Simulation summary

Q: What does GGA-PBEsol give for NbRuAl [Amm2]?
A: The electronic DOS in a window of about ±0.4 eV centered on the Fermi energy is 0.893 states/eV per atom.

Q: What does r2SCAN+SOC give for Co2WMnTi8 [C2/m] (+4.5% shear strain between [100] and [010])?
A: The electronic DOS in a window of about ±0.4 eV centered on the Fermi energy is 1.206 states/eV per atom.

Q: What does rVV10 give for CoFe3Ir4Sr8 [R3m] (on the lattice of Sr8Ir4CoPt3)?
A: The electronic DOS in a window of about ±0.4 eV centered on the Fermi energy is 0.885 states/eV per atom, the spin polarization near the Fermi level is -33.79 % and the largest atomic spin magnetic moment is 2.233 μ_B.

Q: What does GGA-PBEsol give for Ag3ZnCd6Sr [Amm2] (at 4 GPa)?
A: The electronic DOS in a window of about ±0.4 eV centered on the Fermi energy is 0.386 states/eV per atom.

Task: estimate the r²SCAN result for C10H6Br2AuI4N2 [P-1] (remark: doubtful: the average over energy may be far from the value at the Fermi level itself, and can even change the other way).
Answer: electronic DOS in a window of about ±0.4 eV centered on the Fermi energy 0.112 states/eV per atom

Q: What does GGA-PBEsol give for Co8Ru4W2NbTi [I4mm]?
A: The electronic DOS in a window of about ±0.4 eV centered on the Fermi energy is 1.004 states/eV per atom.

Task: estimate the HSE result for Mo2W6Nb3 [C2/m].
Answer: electronic DOS in a window of about ±0.4 eV centered on the Fermi energy 0.356 states/eV per atom

Task: estimate the r²SCAN result for Fe4WCrTi6 [I4/mmm].
Answer: electronic DOS in a window of about ±0.4 eV centered on the Fermi energy 0.702 states/eV per atom

Q: What does HSE give for Si3GeSn2 [P3m1] (-1% biaxial strain in the (0001) plane)?
A: The electronic DOS in a window of about ±0.4 eV centered on the Fermi energy is 0.115 states/eV per atom.

Task: estimate the GGA-PBEsol result for Cu3SbSe4 [Fmm2].
Answer: electronic DOS in a window of about ±0.4 eV centered on the Fermi energy 0.389 states/eV per atom

Q: What does GGA-PBEsol give for UCu2Si2 [I4/mmm]?
A: The electronic DOS in a window of about ±0.4 eV centered on the Fermi energy is 1.297 states/eV per atom and the largest atomic spin magnetic moment is 1.929 μ_B.
In experiments on UCu2Si2 (I4/mmm), the ordered moment is 2 μB (for U, neutron powder diffraction).

Q: What does LDA give for ordered In0.5Al3.5NAs3 [Pmm2]?
A: The electronic DOS in a window of about ±0.4 eV centered on the Fermi energy is 0.152 states/eV per atom.

Task: estimate the r2SCAN+rVV10 result for NbZr2Hf2S10 [P3m1].
Answer: electronic DOS in a window of about ±0.4 eV centered on the Fermi energy 0.202 states/eV per atom

Q: What does r²SCAN give for AuMn3Ti2 [P63/mmc]?
A: The electronic DOS in a window of about ±0.4 eV centered on the Fermi energy is 0.854 states/eV per atom, the GH is 70.31 GPa, the polycrystalline Young's modulus (Hill) is 189.7 GPa, the second-order elastic constant C11 is 330.9 GPa, the second-order elastic constant C12 is 188.8 GPa and the second-order elastic constant C13 is 144.7 GPa.

Q: What does HSE give for Bi3La4Te [P2/c] (+1% biaxial strain in the (100) plane)?
A: The electronic DOS in a window of about ±0.4 eV centered on the Fermi energy is 0.278 states/eV per atom, the E_strain is 1.750 meV/atom and the mean in-plane stress σ∥ (positive = tensile) is 0.778 GPa.

Q: What does r2SCAN+rVV10 give for Hf3VS4Te4 [P3m1] (+2.4% shear strain between [11-20] and [0001]) (remark: doubtful: the cells may differ in a second way, such as a distortion that only some of them made, so their differences needn't come from the stated change)?
A: The electronic DOS in a window of about ±0.4 eV centered on the Fermi energy is 0.309 states/eV per atom, the spin polarization near the Fermi level is 34.62 %, the largest atomic spin magnetic moment is 1.623 μ_B and the E_strain is -0.708 meV/atom.

Q: What does rev-vdW-DF2 give for Fe7Mn3PdNi3 [P4mm] (remark: doubtful)?
A: The electronic DOS in a window of about ±0.4 eV centered on the Fermi energy is 1.075 states/eV per atom, the spin polarization near the Fermi level is -15.93 % and the largest atomic spin magnetic moment is 2.589 μ_B.

Task: estimate the LDA result for Sc4CSeS2 [P-1].
Answer: electronic DOS in a window of about ±0.4 eV centered on the Fermi energy 0.340 states/eV per atom

Q: What does r²SCAN give for Ni8Al2P [Immm] (+2.4% uniaxial strain along [100])?
A: The electronic DOS in a window of about ±0.4 eV centered on the Fermi energy is 0.717 states/eV per atom, the E_strain is 5.410 meV/atom and the tension-positive uniaxial stress is 6.580 GPa.

Q: What does r²SCAN give for In4SiS3 [Fmmm]?
A: The electronic DOS in a window of about ±0.4 eV centered on the Fermi energy is 0.235 states/eV per atom.

Task: estimate the HSE result for Nb6Fe7 [R-3m] (at 4 GPa).
Answer: electronic DOS in a window of about ±0.4 eV centered on the Fermi energy 0.600 states/eV per atom, spin polarization near the Fermi level 23.51 % and largest atomic spin magnetic moment 2.904 μ_B

Task: estimate the BEEF-vdW result for PbZn2Pd8 [C2/m].
Answer: electronic DOS in a window of about ±0.4 eV centered on the Fermi energy 0.487 states/eV per atom

Q: What does r²SCAN give for CrNi3Te4 [R3m] (spins parallel)?
A: The electronic DOS in a window of about ±0.4 eV centered on the Fermi energy is 0.708 states/eV per atom, the spin polarization near the Fermi level is 1.36 % and the largest atomic spin magnetic moment is 2.647 μ_B.

Task: estimate the rMS-RPBEl result for TaNb2Co2Al7 [Cm].
Answer: electronic DOS in a window of about ±0.4 eV centered on the Fermi energy 0.628 states/eV per atom

Task: estimate the TASK result for VNiSi [Pnma] (+0.75% shear strain between [001] and [100]).
Answer: electronic DOS in a window of about ±0.4 eV centered on the Fermi energy 0.700 states/eV per atom

Q: What does GGA-PBEsol give for PtIrRu4W2 [P1]?
A: The electronic DOS in a window of about ±0.4 eV centered on the Fermi energy is 0.552 states/eV per atom and the configurational energy (Amm2 ordering taken as zero) is -2.251 meV/atom.

Task: estimate the LDA result for Al3Cu10Ni [P3m1] (at 16 GPa) (remark: doubtful).
Answer: electronic DOS in a window of about ±0.4 eV centered on the Fermi energy 0.379 states/eV per atom

Q: What does HSE give for RuTi6TeSe [P-6]?
A: The electronic DOS in a window of about ±0.4 eV centered on the Fermi energy is 0.650 states/eV per atom.

Q: What does GGA-PBEsol give for GaHgZnV [Pmmm]?
A: The electronic DOS in a window of about ±0.4 eV centered on the Fermi energy is 0.630 states/eV per atom.

Q: What does HISS give for Ni4WHf2Ge4 [Immm]?
A: The electronic DOS in a window of about ±0.4 eV centered on the Fermi energy is 0.344 states/eV per atom.

Task: estimate the GGA-PBEsol result for HfTa3O8 [I-42m] (on the lattice of Ta3TiO8).
Answer: electronic DOS in a window of about ±0.4 eV centered on the Fermi energy 0.895 states/eV per atom

Q: What does GGA-PBEsol give for In5Au6 [C2/m]?
A: The electronic DOS in a window of about ±0.4 eV centered on the Fermi energy is 0.330 states/eV per atom.